First-principles data

crystal & space group & case & method & remark & result & experiment \\
\hline
Ta3W3Al2C4 & P-3m1 & - & DFT (LDA) & - & density of states within about 0.4 eV of the Fermi energy 0.461 states/eV per atom & - \\
In & C2/m & - & DFT (r2SCAN) & - & density of states within about 0.4 eV of the Fermi energy 0.468 states/eV per atom & - \\
Si3C2Ge & Cm & -1.6% biaxial strain in the (001) plane & DFT (PBEsol) & - & density of states within about 0.4 eV of the Fermi energy 0.147 states/eV per atom & - \\
Co$_3$NiSi$_8$ & C2/m & -1% biaxial strain in the (001) plane & DFT (PBEsol) & - & density of states within about 0.4 eV of the Fermi energy 0.261 states/eV per atom; elastic strain energy 2.255 meV/atom; avg. in-plane stress (+ = tension) -2.748 GPa & - \\
NbSSe & P3m1 & - & PBE+D3(BJ) & doubtful & density of states within about 0.4 eV of the Fermi energy 0.695 states/eV per atom & - \\
Au$_7$Pd$_3$Sn$_2$Bi$_3$ & P3m1 & on the lattice of Au7In3Sn2Bi3 & DFT (r2SCAN) & - & density of states within about 0.4 eV of the Fermi energy 0.387 states/eV per atom & - \\
La$_4$PdNiO$_8$ & C2/m & at 1.5 GPa & r2SCAN+rVV10 & not the ground state & density of states within about 0.4 eV of the Fermi energy 0.057 states/eV per atom; electron spin polarization in an energy window around E$_F$ 15.66 %; highest spin magnetic moment among all atomic sites 1.538 μB & - \\
ZnCdNi$_4$O$_8$ & F$\bar{4}$3m & spins ferromagnetic & PW91+U & - & density of states within about 0.4 eV of the Fermi energy 0.457 states/eV per atom; electron spin polarization in an energy window around E$_F$ 99.58 %; highest spin magnetic moment among all atomic sites 1.408 μB & - \\
HfZrRuN3 & P21/m & - & revPBE & - & density of states within about 0.4 eV of the Fermi energy 0.335 states/eV per atom & - \\
HfZr$_5$Ti$_4$Si$_6$ & Amm2 & +1% biaxial strain in the (001) plane & revPBE & - & density of states within about 0.4 eV of the Fermi energy 0.612 states/eV per atom & - \\
KNb4O5F & P4/mmm & - & DFT (r2SCAN) & - & density of states within about 0.4 eV of the Fermi energy 0.202 states/eV per atom & - \\
Fe$_5$CoNi$_2$B$_8$ & Pm & - & WC & - & density of states within about 0.4 eV of the Fermi energy 0.621 states/eV per atom; electron spin polarization in an energy window around E$_F$ -48.29 %; highest spin magnetic moment among all atomic sites 0.990 μB & - \\
Au$_2$AlPbO$_4$ & P$\bar{6}$m2 & +3% biaxial strain in the (0001) plane, other dimensions held & DFT (PBE) & - & density of states within about 0.4 eV of the Fermi energy 0.257 states/eV per atom; avg. in-plane stress (+ = tension) 5.141 GPa & - \\
γ-Ni & - & spins ferromagnetic & DFT (LDA) & - & density of states within about 0.4 eV of the Fermi energy 1.490 states/eV per atom; electron spin polarization in an energy window around E$_F$ -64.82 %; highest spin magnetic moment among all atomic sites 0.652 μB & Ni (Fm-3m): ordered moment = 0.6 μB (for Ni, reduced to saturation at 0 K) \\
La3Ti2ScO9 & P4/mmm & - & DFT (r2SCAN) & - & density of states within about 0.4 eV of the Fermi energy 0.399 states/eV per atom & - \\
Mo3ReS8 & Imm2, no. 44 & (010) in-plane biaxial strain of +1.5%, no out-of-plane cell relaxation & DFT (PBEsol) & - & density of states within about 0.4 eV of the Fermi energy 0.257 states/eV per atom & - \\
romarchite (SnO) & - & started as P4/nmm & DFT (LDA) & - & density of states within about 0.4 eV of the Fermi energy 0.055 states/eV per atom; arithmetic mean of the Voigt and Reuss shear moduli 28.52 GPa; VRH Young's modulus 70.87 GPa; second-order elastic constant C$_{11}$ 101.4 GPa; second-order elastic constant C$_{12}$ 86.32 GPa; second-order elastic constant C$_{13}$ 17.65 GPa & - \\
Mn2PBr & Cm & on the lattice of Mn2PCl & DFT (PBE) & - & density of states within about 0.4 eV of the Fermi energy 0.455 states/eV per atom; highest spin magnetic moment among all atomic sites 3.504 μB & - \\
TiV$_2$NbO$_8$ & C2/m & +1% biaxial strain in the (010) plane, other dimensions held & DFT (PBE) & - & density of states within about 0.4 eV of the Fermi energy 0.474 states/eV per atom; electron spin polarization in an energy window around E$_F$ 91.74 %; highest spin magnetic moment among all atomic sites 1.101 μB; elastic strain energy 2.803 meV/atom; avg. in-plane stress (+ = tension) 4.120 GPa & - \\
MnFePtNi$_9$ & P3m1 & -1.6% biaxial strain in the (0001) plane & DFT (PBEsol) & - & density of states within about 0.4 eV of the Fermi energy 1.114 states/eV per atom; electron spin polarization in an energy window around E$_F$ -34.48 %; highest spin magnetic moment among all atomic sites 3.242 μB; elastic strain energy 8.806 meV/atom; avg. in-plane stress (+ = tension) -8.215 GPa & - \\
AgFeGa$_4$Se$_8$ & C2 & +6.75% shear strain between [010] and [100] & DFT (PBE) & - & density of states within about 0.4 eV of the Fermi energy 0.361 states/eV per atom; electron spin polarization in an energy window around E$_F$ -6.12 %; highest spin magnetic moment among all atomic sites 3.216 μB; elastic strain energy 7.848 meV/atom; shear stress 1.491 GPa & - \\
Sn4O7Te & Pmm2 & - & DFT (PBE) & - & density of states within about 0.4 eV of the Fermi energy 0.140 states/eV per atom & - \\
Nb7WCN5 & Amm2, orthorhombic & - & BLYP & - & density of states within about 0.4 eV of the Fermi energy 0.426 states/eV per atom & - \\
Hf$_2$WTiO$_8$ & C2/m & +0.8% biaxial strain in the (010) plane & DFT (LDA) & doubtful & density of states within about 0.4 eV of the Fermi energy 0.523 states/eV per atom & - \\
Co$_2$AuCu$_3$Sn$_6$ & P312 & +1.2% uniaxial strain along [11-20] & DFT (PBEsol) & - & density of states within about 0.4 eV of the Fermi energy 0.520 states/eV per atom; stress along the uniaxial loading direction (positive for tension) 1.237 GPa & - \\
NbMoS$_4$ & P$\bar{3}$m1 & +0.8% biaxial strain in the (0001) plane & optB88-vdW & doubtful: the average over energy may be far from the value at the Fermi level itself, and can even change the other way & density of states within about 0.4 eV of the Fermi energy 0.360 states/eV per atom & - \\
Pt8GeSi7 & Pm & on the lattice of Ni8GeSi7 & DFT (PBEsol) & - & density of states within about 0.4 eV of the Fermi energy 0.200 states/eV per atom & - \\
PbSi5Ge6 & P3m1 & +3% uniaxial strain along [0001], other dimensions held & AM05 & - & density of states within about 0.4 eV of the Fermi energy 0.140 states/eV per atom & - \\
Yb$_3$YNi$_4$Sb$_4$ & P$\bar{4}$3m & at 12 GPa & DFT (LDA) & 4f moments left out & density of states within about 0.4 eV of the Fermi energy 0.859 states/eV per atom; highest spin magnetic moment among all atomic sites 0.000 μB; electron spin polarization in an energy window around E$_F$ -28.52 % & - \\
WCrO$_6$ & P4cc & at 2.5 GPa & DFT (PBEsol) & doubtful & density of states within about 0.4 eV of the Fermi energy 0.091 states/eV per atom & - \\
MnGa$_4$ & Im$\bar{3}$m & - & MS2 & doubtful & density of states within about 0.4 eV of the Fermi energy 0.241 states/eV per atom & - \\
Pt$_2$GeSi & Pmc2$_1$ & -1.5% uniaxial strain along [010] & DFT (LDA) & - & density of states within about 0.4 eV of the Fermi energy 0.247 states/eV per atom; elastic strain energy 2.175 meV/atom; stress along the uniaxial loading direction (positive for tension) -2.709 GPa & - \\